DFT results

Crystal	Symmetry	Case	Method	Remark	Result	lab value
VCd2Ge	P4/mmm	-	r2SCAN	-	magnetic moment per atom 0.65 Bohr magnetons per atom	-
MgCu3O4	P3m1	-	PBEsol	doubtful	magnetic moment per atom 0.03 Bohr magnetons per atom	-
ScLuO3	P3m1, No. 156	-	PBE	doubtful: the cell is unstable against strain in DFT	C11 265.6 GPa; C12 153.8 GPa; C13 104.8 GPa; C33 178.9 GPa; C44 79.60 GPa	-
Ge2Bi2Te5	R3m, No. 160	-	PET-OMAD-S (machine-learned potential)	doubtful: it includes the strain energy of another functional's geometry	ΔEf -0.14 eV per atom	Ge2Bi2Te5 (P-3m1): formation enthalpy -210 kJ/mol (powder, 298 K, EMF of concentration cells)
BaPbZr2O6	Pmm2, No. 25	+3% (001) biaxial strain	HSE06@PBE	-	calculated minimum direct energy gap 4.595 eV	-
ZrRh3B2	P6/mmm, No. 191	-	SevenNet-l3i5 (machine-learned potential)	without LO-TO splitting	highest-frequency Γ mode without LO–TO splitting 575 cm^-1	-
Pb2SnS2Se	Imm2	-	r2SCAN	doubtful: the gap is so narrow that the bands may be inverted	average electron effective mass 0.11 mₑ	-
CsCl-type HgTe	-	-	r2SCAN	-	volume 27.3 Å3/atom	HgTe (F-43m): volume 34.01 Å³/atom (diffraction)
ordered Mg0.5Cd0.5F2	Cmmm, No. 65	+3% (010) biaxial strain	PBEsol	-	maximum first-shell bond length around magnesium 2.077 Å; strain perpendicular to the (010) plane -1.212 %	-
Na2Cd3Te4	P-43m, No. 215	-	revPBE	-	volume 36.7 Å3/atom	-
InGa3O6	Cm	+3.6% biaxial strain in the (100) plane	PBE	-	calculated E_gap 1.38 eV	(In0.25Ga0.75)2O3 (alloy): band gap 4.55 eV (PLD film)
SiSSe	P3m1, No. 156	with the lattice vectors of GeSSe	LDA	-	average electron effective mass 0.34 mₑ	-
Mg2SbTe2	P63/mmc	-	LDA	doubtful: it includes the strain energy of another functional's geometry	ΔEf -0.28 eV per atom	-
Ga3AlN2As2	Cmm2, No. 35	with the lattice vectors of Ga3AlN2P2	PBEsol	-	electronic density of states near the Fermi level (within about 0.2 eV) 0.137 states/eV per atom	-
BeCu3O4	Cm, No. 8	-	LDA	-	magnetic moment per atom 0.00 Bohr magnetons per atom	-
Si2N2O	Cmc21	-3% biaxial strain in the (001) plane	PBEsol	-	volume 11.3 Å3/atom	unstrained Si2N2O (Cmc21): volume 11.76 Å³/atom (diffraction)
TiCu	R-3m	-	PBE	-	calculated E_gap 0.00 eV	-
α-cristobalite SiO2	-	uniaxially strained by -2% along [110]	PBE	-	elastic strain energy 1.246 meV atom⁻¹; tension-positive uniaxial stress -1.087 GPa	-
Y5Pt2Bi	I4/mcm, No. 140	-	PBEsol	-	calculated E_gap 0.00 eV	-
DyCo4Al8	I4/mmm, No. 139	-	PBE	-	volume 14.3 Å3/atom	-
β-GaN	-	-	GW (G0W0@PBE)	-	calculated minimum direct energy gap 2.437 eV	band gap 3.3 eV (zincblende, 0 K, direct)
YInAl2N4	Pmmm, No. 47	-	PET-MAD-S 1.6 (machine-learned potential)	-	ΔEf -0.85 eV per atom	-
TaOTe	Pmn21, No. 31	-	PBEsol	-	maximum first-shell bond length around oxygen 2.048 Å	-
InSrH3	Pm-3m, No. 221	-	PBEsol	-	ρ_calc 4.642 g cm⁻³; average nearest-neighbor distance 2.268 Å; length of lattice vector a 4.189 Å; ⟨d⟩ from the In site to its 6 NNs 2.094 Å	-
GeBiSbSe4	-	two-dimensional crystal, in-plane strain: -1.2%, biaxial	PBEsol	doubtful: the gap is so narrow that the bands may be crossed or inverted	calculated minimum direct energy gap 0.473 eV	-
PdNiTe4	P2/m, No. 10	-1.5% (001) biaxial strain	PBE+D3(BJ)	-	electronic density of states near the Fermi level (within about 0.2 eV) 0.479 states/eV per atom; elastic strain energy 3.636 meV atom⁻¹; mean in-plane stress σ∥ (positive = tensile) -1.734 GPa	-
HfVO4	Pc, No. 7	ferromagnetic configuration	RPBE	-	electronic density of states near the Fermi level (within about 0.4 eV) 0.320 states/eV per atom; spin polarisation near the Fermi level 99.49 %; largest atomic spin magnetic moment 1.002 μB	-
ordered Ge0.5Si0.5O2	Fmmm, No. 69	at 12 GPa	PBEsol	-	average electron effective mass 0.59 mₑ	-
TiV	Cmmm, No. 65	-	WC	doubtful: it includes the strain energy of another functional's geometry	energy relative to the P-6m2 phase -93.49 meV atom⁻¹	-
Hg2ZnS2Se	P3m1, No. 156	uniaxially strained by -1% along [1-100]	PBE	-	average transverse strain 0.343 %	-
ordered CdTe0.5Se0.5	Cm, No. 8	uniaxially strained by -3% along [010]	PET-MAD-S 1.6 (machine-learned potential)	-	volume 31.7 Å3/atom	-
CdAgCu2	P4/mmm	-	PBEsol	-	ΔEf 0.06 eV per atom	-